Q: What does MS0 give for GeSn (R-3m) (P = 0.5 GPa)?
A: The volume per atom is 29 Å3/atom.

Q: What does DFT-HSE06 give for PdNiGe (P4/nmm) (+0.75% biaxial strain in the (110) plane)?
A: The volume per atom is 14 Å3/atom.

Task: estimate the r²SCAN+rVV10 result for PbSe<sub>4</sub>Sr<sub>3</sub> (P4/mmm) (-1% isotropic strain within the (001) plane).
Answer: volume per atom 30 Å3/atom

Q: What does SOGGA give for CaH<sub>2</sub>MgN<sub>2</sub> (Pnnm)?
A: The volume per atom is 9 Å3/atom.

Task: estimate the PET-OMAD-S (machine-learned potential) result for Al<sub>2</sub>Se<sub>4</sub>Te (I4/m) (-3% axial strain in the [110] direction).
Answer: volume per atom 24 Å3/atom

Q: What does rVV10 give for ClH<sub>6</sub>IO<sub>2</sub> (R3m) (-2% isotropic strain within the (0001) plane)?
A: The volume per atom is 14 Å3/atom.

Task: estimate the MACE-MPA-0 (machine-learned potential) result for Ni2SnGe3 (Pn-3m).
Answer: volume per atom 17 Å3/atom

Task: estimate the DFT-HSE06 result for La<sub>2</sub>Lu<sub>2</sub>S<sub>4</sub>SeTe (C2).
Answer: volume per atom 31 Å3/atom

Q: What does DFT-r2SCAN give for Fe<sub>3</sub>Zn (Pm-3m)?
A: The volume per atom is 12 Å3/atom.

Task: estimate the TM result for Cd<sub>2</sub>MgTe<sub>3</sub> (Cmc2<sub>1</sub>).
Answer: volume per atom 34 Å3/atom

Q: What does AM05+U give for CdCo<sub>2</sub>O<sub>3</sub> (P3m1) (remark: not the ground state)?
A: The volume per atom is 13 Å3/atom.

Task: estimate the DFT-PBEsol result for delafossite CuFeO2 (R-3m) (remark: doubtful: it relaxed to a cell whose proportions differ from the given one's by over 8%).
Answer: volume per atom 10 Å3/atom
When it is measured, the volume is 11.41 Å³/atom (diffraction).